DFT results

| Compound | Symmetry | System | Method | Result | lab value |
|---|---|---|---|---|---|
| SrGe2 | P-3m1 | - | DFT (LDA) | E<sub>f</sub> -0.58 eV/atom | - |
| AlB2-type thorium disilicide | - | - | PET-MAD (a learned potential that was trained on r2SCAN), at its own relaxed structure and not DFT's | E<sub>f</sub> -0.64 eV/atom | formation enthalpy -174.1 kJ/mol (hexagonal, 298 K) |
| rutile-type zinc fluoride | - | geometry optimized with r2SCAN | AFQMC | energy required to separate the solid into free neutral atoms 3.65 eV/atom | cohesive energy 3.539 eV per atom (298 K, atomization enthalpy) |
| Os<sub>4</sub>LaSb<sub>12</sub> | Im-3, No. 204 | - | AM05 | longitudinal elastic wave velocity 4.40 km s⁻¹; transverse elastic wave velocity 2.43 km s⁻¹; Debye temperature 279 K | Debye temperature 270 K (single crystal, calorimetric, relaxation calorimetry) |
| lithium molybdate | R-3, No. 148 | - | PBE+U | E<sub>f</sub> -2.27 eV/atom | formation enthalpy -1520 kJ/mol, or -2.251 eV/atom (298.15 K, National Bureau of Standards evaluation of thermochemical measurements) |
| BaV2O6·H2O | P212121 | - | optB88-vdW | C33 35.7 GPa; C44 16.1 GPa; C66 26.6 GPa | - |
| Sn<sub>2</sub>ZnSr<sub>2</sub>OS<sub>6</sub> | P-42<sub>1</sub>m, No. 113 | - | HSEsol | calculated smallest direct gap 3.16 eV | band gap 3.52 eV |
| TbPO4 | I41/amd | - | rVV10 | modulus of elasticity in shear (isotropic) 60.8 GPa; aggregate Young's modulus 160 GPa; isotropic Poisson's ratio 0.317; C11 276 GPa; C12 28.9 GPa; C13 95.8 GPa | - |
| AuLaSb<sub>2</sub> | P4/nmm, No. 129 | - | DFT (r2SCAN) | energy required to separate the solid into free neutral atoms 3.98 eV/atom | - |
| Cs2ZnGe3Te8 | #19 | - | hybrid DFT (HSE06) | calculated energy gap 1.33 eV | band gap 1.07 eV (orthorhombic) |
| RbH<sub>3</sub>Se<sub>2</sub>O<sub>6</sub> | P2<sub>1</sub>2<sub>1</sub>2<sub>1</sub>, No. 19 | - | B3LYP | lattice constant a 6.109 Å; b-axis lattice constant 6.625 Å; c-axis lattice parameter 18.287 Å | a = 5.919, b = 6.252, c = 17.951 Å (diffraction, on the paper's own axes) |
| vacancy-ordered double perovskite rubidium hexabromotellurate | Fm-3m, No. 225 | - | r2SCAN0 | E<sub>f</sub> -1.20 eV/atom | - |
| thallium vanadium sulfide | I-43m, No. 217 | - | HSEsol | calculated smallest direct gap 2.78 eV | band gap 1.76 eV (cubic, photoconductivity) |
| orthorhombic perovskite barium zirconium sulfide | - | - | PBE0 | E<sub>f</sub> -2.06 eV/atom | - |
| Sn<sub>3</sub>HgCs<sub>2</sub>S<sub>8</sub> | P2<sub>1</sub>2<sub>1</sub>2<sub>1</sub>, No. 19 | - | DFT (LDA) | lattice constant a 7.524 Å; b-axis lattice constant 11.701 Å; c-axis lattice parameter 17.654 Å | a = 7.667, b = 12.341, c = 17.901 Å (293 K, diffraction, on the paper's own axes) |
| tolbachite (copper(II) chloride) | C2/m, No. 12 | - | DFT-PBEsol | lattice constant a 6.937 Å; b-axis lattice constant 3.257 Å; c-axis lattice parameter 7.004 Å; β angle 122.17 ° | a = 6.897, b = 3.296, c = 6.816 Å (monoclinic layered, 293 K, x-ray powder diffraction, on the paper's own axes) |